Simulation summary

compound & symmetry & case & theory & remark & result & measured \\
\hline
rock salt PbSe & - & (110) slab, slab thickness = 13.2 Å & DFT (PBE) & - & surface energy 0.28 J/m2 & - \\
GaBAl6N8 & Pm & - & PBEsol+D3(BJ) & - & mean electron effective mass 0.34 m_e & - \\
NbSnS2 & P63/mmc & O substituting for S, 6.25% O & r2SCAN meta-GGA & - & density of states within about 0.4 eV of the Fermi level 0.256 states/eV per atom & - \\
hcp Cu & - & - & EAM (force field) & - & volume 11.9 Å³/atom & Cu (Fm-3m): volume 11.81 Å³/atom (diffraction) \\
orthorhombic NaGaF4 & Cmcm, orthorhombic & - & PBEsol+D3 & - & calculated band gap 4.91 eV & - \\
monoclinic PtPdSi2 & P21/m, monoclinic & neutral silicon self-interstitial, 32-atom cell, μ_i = μ_i(pure element) & DFT (PBEsol) & doubtful & formation energy 4.20 eV & - \\
monoclinic InCu7O4 & C2/m, monoclinic & neutral copper vacancy defect (site 4 of 4), 24-atom cell, μ_i = μ_i(pure element) & PET-MAD-S 1.6+D3(BJ) (machine-learned potential) & - & formation energy 0.27 eV & - \\
trigonal TaNb2C3 & P-3m1, trigonal & niobium-site lead, 1/8 substitution & DFT (PBE) & - & density of states within about 0.4 eV of the Fermi level 0.355 states/eV per atom & - \\